Computed values

Formula & Symmetry & System & Method & Remark & Result & expt. \\
\hline
B2 La1 & P6/mmm, No. 191 & +3% biaxial strain parallel to (11-20) & DFT (PBEsol) & - & volume 13.7 Å³ per atom & - \\
Au2 In1 Yb1 & Fm-3m, No. 225 & - & r2SCAN+rVV10 & - & density of states within about 0.2 eV of the Fermi level 0.361 states/eV per atom; mean Fermi velocity 10.34 10⁵ m/s & - \\
Ge2 N2 O1 & Cc, No. 9 & - & optB86b-vdW & - & hole mass (harmonic mean over directions) 1.880 m_e & - \\
TiReS4 & P-6m2 & - & PBE+D3(BJ) & - & magnetic moment 0.10 μB per atom & - \\
Mg1 Nb2 O6 & P-42_1m, No. 113 & uniaxial strain ∥ [110]: +0.75% & HSE06@PBE & - & calculated band gap 4.42 eV & unstrained Mg1 Nb2 O6 (Pbcn): optical gap = 4.2 eV (single crystal, 15 K, optical absorption edge) \\
Ga2 In1 P3 & P3m1, No. 156 & - & DFT (PBE) & - & calculated band gap 0.78 eV & - \\
YAl3N4 & Pm-3m & - & GW (G0W0 from PBE) & - & calculated band gap 2.60 eV & - \\
Co1 Pd3 Si4 & Pm, No. 6 & - & PET-OMat-S (machine-learned potential) & - & lowest optical phonon at the zone centre (negative if imaginary) 98.20 cm⁻¹ & - \\
Li2TaNbO6 & R-3 & +4.5% biaxial strain in the (0001) plane & DFT (PBEsol) & doubtful & hole mass (harmonic mean over directions) 2.145 m_e & - \\
Br1 Co1 I1 & R3m, No. 160 & - & rev-vdW-DF2 & doubtful & density of states within about 0.4 eV of the Fermi level 1.299 states/eV per atom & - \\
Ag1 Au2 N1 & P4/mmm, No. 123 & +1% biaxial strain parallel to (001) & PW91 & - & energy relative to the unstrained cell 2.669 meV/atom; mean in-plane stress, positive in tension 2.202 GPa & - \\
rhombohedral graphite (C) & R-3m, No. 166 & +1.5% biaxial strain parallel to (0001) & GFN1-xTB (tight binding) & without LO-TO splitting & highest zone-center phonon 1406 cm⁻¹ & unstrained C (diamond, Fd-3m): highest zone-centre phonon = 1333 cm⁻¹ (single crystal, confocal micro-Raman) \\